{"compound": "Ga4GeSb2Se", "space_group": "I-42m", "method": "HSE06+D3", "formation energy from the elements [eV per atom]": -0.2}
{"compound": "ScPtCu2", "space_group": "I4/mmm", "method": "r²SCAN", "formation energy from the elements [eV per atom]": -0.6}
{"compound": "BaRhSb2", "space_group": "Cmcm, No. 63", "method": "r2SCAN+rVV10", "formation energy from the elements [eV per atom]": -0.9}
{"compound": "HoVO4", "space_group": "I41/a", "method": "r²SCAN", "formation energy from the elements [eV per atom]": -3.3}
{"compound": "ZnO", "space_group": "P4_2/mmc, No. 131", "expt.": "ZnO (P63mc): formation enthalpy = -83.17 kcal/mol (powder, 298 K, inactive, BET 0.5 m2/g)", "method": "r²SCAN", "formation energy from the elements [eV per atom]": -1.3}
{"compound": "InGa2AlO6", "space_group": "P21/m", "method": "r²SCAN", "formation energy from the elements [eV per atom]": -2.3}
{"compound": "PrNbO4", "space_group": "C2/c, No. 15", "method": "r²SCAN", "formation energy from the elements [eV per atom]": -3.4}
{"compound": "TiVSe4", "space_group": "P2/m, No. 10", "method": "r2SCAN+rVV10", "formation energy from the elements [eV per atom]": -1.1}
{"compound": "CaGe7P10", "space_group": "P1, No. 1", "method": "r²SCAN", "formation energy from the elements [eV per atom]": -0.1}
{"compound": "Pd(BF4)F", "space_group": "P4/n, No. 85", "method": "r2SCAN+rVV10", "formation energy from the elements [eV per atom]": -2.3}
{"compound": "LaY7Pd40Sn8", "space_group": "I4/mmm", "method": "r²SCAN", "formation energy from the elements [eV per atom]": -0.7}
{"compound": "Pb2P2Se6", "space_group": "P2_1/c, No. 14", "method": "r2SCAN+rVV10", "formation energy from the elements [eV per atom]": -0.4}
{"compound": "MgHgSe2", "space_group": "Pmn2_1, No. 31", "method": "r²SCAN", "formation energy from the elements [eV per atom]": -0.9}
{"compound": "Ni40B16P", "space_group": "P1", "system": "no spin", "method": "r²SCAN", "formation energy from the elements [eV per atom]": -0.3}
{"compound": "Lu6YIn5O18", "space_group": "Cm", "method": "r2SCANh", "formation energy from the elements [eV per atom]": -3.0}
{"compound": "Ag5Au4", "space_group": "I4/mmm", "method": "r²SCAN", "formation energy from the elements [eV per atom]": -0.1}
{"compound": "CuHg2BS4", "space_group": "I-42m, No. 121", "method": "r2SCAN+rVV10", "formation energy from the elements [eV per atom]": -0.3}
{"compound": "rock-salt TiN", "expt.": "formation enthalpy = -80.5 kcal/mol (face-centred cubic)", "method": "r²SCAN", "formation energy from the elements [eV per atom]": -2.0}
{"compound": "Cu2ZnGeTe2S2", "space_group": "C2, No. 5", "method": "r2SCAN+rVV10", "formation energy from the elements [eV per atom]": -0.4}
{"compound": "Hg4ZnS5", "space_group": "R3m, No. 160", "method": "r2SCAN+rVV10", "formation energy from the elements [eV per atom]": -0.3}
{"compound": "Ba2GaSnN", "space_group": "P2_1/m, No. 11", "method": "r²SCAN", "formation energy from the elements [eV per atom]": -0.8}
{"compound": "CuAu-type NaBi", "expt.": "formation enthalpy = -63.5 kJ/mol (powder)", "method": "r2SCAN+rVV10", "formation energy from the elements [eV per atom]": -0.4}
{"compound": "AsTeS2", "space_group": "P1, No. 1", "method": "r²SCAN", "formation energy from the elements [eV per atom]": -0.1}
{"compound": "Cu2NiSnO4", "space_group": "P2/m, No. 10", "method": "r²SCAN", "formation energy from the elements [eV per atom]": -1.2}
{"compound": "Zr6ON2", "space_group": "P-31m, No. 162", "method": "r2SCAN+rVV10", "formation energy from the elements [eV per atom]": -1.6}
{"compound": "Tb5NiPb3", "space_group": "P6_3/mcm, No. 193", "method": "r²SCAN", "formation energy from the elements [eV per atom]": -0.7}
{"compound": "Y2GaTe", "space_group": "Cmcm, No. 63", "method": "r²SCAN", "formation energy from the elements [eV per atom]": -1.2}
{"compound": "Na3In2Sb3", "space_group": "Cmcm, No. 63", "method": "r2SCAN+rVV10", "formation energy from the elements [eV per atom]": -0.4}
{"compound": "LaNi4Pt", "space_group": "Cmmm, No. 65", "method": "r2SCAN+rVV10", "formation energy from the elements [eV per atom]": -0.4}
{"compound": "clinopyroxene CaZnGe2O6", "method": "r²SCAN", "formation energy from the elements [eV per atom]": -2.1}
{"compound": "In3CrO6", "space_group": "R-3, No. 148", "method": "r2SCAN+U", "formation energy from the elements [eV per atom]": -2.0}
{"compound": "BaMn2O3", "space_group": "Immm, No. 71", "method": "HSE", "formation energy from the elements [eV per atom]": -2.2}